cubic O2W [Pa-3, No. 205]
functional: PBEsol
density of states N(E) averaged over approximately EF ± 0.4 eV: 0.981 states/eV per atom

monoclinic Ge2N4Si [P21/m, No. 11], biaxially strained by +1.5% in the (001) plane
functional: PBEsol
strain energy per atom: 5.739 meV/atom
average in-plane stress (σxx + σyy)/2 (tensile > 0): 5.503 GPa

tetragonal NiO6Pb2W [I4/m, No. 87]
functional: mBJ
me*: 2.38 m0

tetragonal CGe2SnTa2 [I-4m2, No. 119]
functional: LDA
remark: doubtful: it includes the strain energy of another functional's geometry
E_f: 0.3 eV atom⁻¹

InBAsSb [Pmm2]
functional: PBE
density of states N(E) averaged over approximately EF ± 0.2 eV: 0.478 states/eV per atom
average band velocity magnitude at EF: 6.308 10⁵ m/s

orthorhombic AlAsIn2Sb2 [Imm2, No. 44], -4.5% (001) biaxial strain, out-of-plane dimension fixed
functional: SevenNet-0 (machine-learned potential)
lowest zone-centre optic mode frequency (negative when imaginary): 33.06 cm⁻¹

CdZnTe2 [Cm], +3% biaxial strain in the (001) plane, other dimensions held
functional: PBEsol
calculated energy band gap: 0.7 eV

marcasite-type RuSb2, biaxially strained by -1% in the (001) plane
functional: r²SCAN
lattice parameter a: 5.917 Å
b lattice parameter: 6.646 Å
c-axis length: 3.232 Å
crystallographic density Dx: 9.004 g/cm3
average nearest-neighbor distance ⟨dNN⟩: 2.618 Å
distance from ruthenium to the closest atom in its first coordination shell: 2.618 Å
expt.: RuSb2 (Pnnm): a = 5.951, b = 6.674, c = 3.179 Å (X-ray diffraction, on the paper's own axes); unstrained RuSb2 (loellingite, Pnnm): density 9.063 g/cm³ (298 K)

zinc-blende FeN, under uniaxial strain of -1.6% in the [110] direction
functional: PBEsol
remark: without LO-TO splitting
maximum zone-center phonon frequency (no LO-TO splitting): 659 cm⁻¹

tetragonal BaIn2 [P4/nmm, No. 129], under uniaxial strain of -4.5% in the [110] direction
functional: PET-OMAD-S (machine-learned potential)
remark: without LO-TO splitting
maximum zone-center phonon frequency (no LO-TO splitting): 135 cm⁻¹

monoclinic Br3Cl3La2 [Pm, No. 6]
functional: PBEsol
remark: doubtful
hole effective mass (harmonic mean over directions): 0.899 m0

orthorhombic CSiSnTa [Pmm2, No. 25], -2.4% (001) biaxial strain, out-of-plane dimension fixed
functional: PBEsol
density of states N(E) averaged over approximately EF ± 0.2 eV: 0.469 states/eV per atom
average band velocity magnitude at EF: 4.350 10⁵ m/s
average in-plane stress (σxx + σyy)/2 (tensile > 0): -7.645 GPa

trigonal AlGaPSb [P3m1, No. 156]
functional: PBE
lowest zone-centre optic mode frequency (negative when imaginary): 64.19 cm⁻¹

RuCoSi4 [R-3m]
functional: LDA
density of states N(E) averaged over approximately EF ± 0.2 eV: 0.341 states/eV per atom

MoS6W2, nanosheet, in-plane uniaxial ε = +1.6%, ⊥ shortest lattice translation
functional: PBE
strain energy per atom: 3.135 meV/atom
σ2D (uniaxial, tensile positive): 2.119 N/m

CuAu-ordered GaInSb2
functional: PBE
atomic volume: 33 Å^3/atom